Computed values

- InSb-IV [Cmcm], +1.2% uniaxial strain parallel to [001]: PBEsol lattice constant a 6.017 angstrom, unit-cell parameter b 6.213 angstrom, cell length c 17.49 angstrom, D<sub>calc</sub> 7.212 g cm⁻³, mean nearest-neighbour distance 2.987 angstrom, minimum first-shell distance around In 3.009 angstrom [experimental value: unstrained InSb (zincblende, F-43m): density 5.74 g/cm³ (solid at the melting point)]
- Ba<sub>3</sub>La<sub>4</sub>O<sub>9</sub> [R3]: r2SCAN lattice constant a 6.364 angstrom, cell length c 27.07 angstrom, D<sub>calc</sub> 5.831 g cm⁻³, mean nearest-neighbour distance 2.406 angstrom
- rhombohedral BaTiO<sub>3</sub>: r2SCAN lattice constant a 5.680 angstrom, cell length c 6.993 angstrom, D<sub>calc</sub> 5.946 g cm⁻³, mean nearest-neighbour distance 2.052 angstrom, minimum first-shell distance around Ba 2.777 angstrom, distance from barium to the furthest atom in its first coordination sphere 2.926 angstrom [experimental value: a = 5.657, c = 6.957 Å (diffraction); BaTiO3 (tetragonal, P4mm): density 6000 kg/m³]
- MoPt3 [I4/mmm]: PBEsol lattice constant a 3.864 angstrom, cell length c 7.996 angstrom, D<sub>calc</sub> 18.95 g cm⁻³, mean nearest-neighbour distance 2.732 angstrom
- Al<sub>2</sub>Cu [C2/m]: r2SCAN lattice constant a 8.650 angstrom, unit-cell parameter b 2.808 angstrom, cell length c 7.641 angstrom, D<sub>calc</sub> 4.564 g cm⁻³, mean nearest-neighbour distance 2.624 angstrom, ∠(a, c) of the conventional cell 112.9 deg [experimental value: Al2Cu (C16, I4/mcm): density 4.357 g/cm³]
- NbW<sub>3</sub>CN<sub>3</sub> [Amm2]: r2SCAN lattice constant a 2.848 angstrom, unit-cell parameter b 5.805 angstrom, cell length c 10.06 angstrom, D<sub>calc</sub> 13.94 g cm⁻³, mean nearest-neighbour distance 2.185 angstrom
- SrMgAuSi<sub>2</sub> [F222]: r2SCAN lattice constant a 6.125 angstrom, unit-cell parameter b 6.134 angstrom, cell length c 10.89 angstrom, D<sub>calc</sub> 5.927 g cm⁻³, mean nearest-neighbour distance 2.665 angstrom, mean bond length at the Si site for 5-fold coordination 2.600 angstrom
- Ca<sub>3</sub>S<sub>2</sub>Te [P-3m1], ε<sub>biax</sub> = -0.75% in the (0001) plane: r2SCAN lattice constant a 4.153 angstrom, cell length c 10.38 angstrom, D<sub>calc</sub> 3.341 g cm⁻³, mean nearest-neighbour distance 2.923 angstrom, minimum first-shell distance around Te 3.102 angstrom, distance from tellurium to the furthest atom in its first coordination sphere 3.102 angstrom
- CaClBr [P21/m]: r2SCAN lattice constant a 5.693 angstrom, unit-cell parameter b 4.337 angstrom, cell length c 7.283 angstrom, D<sub>calc</sub> 3.024 g cm⁻³, mean nearest-neighbour distance 2.839 angstrom, mean bond length at the Ca site for 7-fold coordination 2.920 angstrom
- Ag<sub>3</sub>Te [Pm-3m]: PBEsol lattice constant a 4.246 angstrom, D<sub>calc</sub> 9.785 g cm⁻³, mean nearest-neighbour distance 3.003 angstrom
- LiF [P6<sub>3</sub>/mmc]: PBEsol lattice constant a 3.297 angstrom, cell length c 4.006 angstrom, D<sub>calc</sub> 2.284 g cm⁻³, mean nearest-neighbour distance 1.904 angstrom [experimental value: LiF (NaCl type, Fm-3m): density 2.601 g/cm³]
- WPt5 [P4/mmm]: r2SCAN lattice constant a 2.764 angstrom, cell length c 12.03 angstrom, D<sub>calc</sub> 20.95 g cm⁻³, mean nearest-neighbour distance 2.748 angstrom, mean bond length at the W site for 12-fold coordination 2.743 angstrom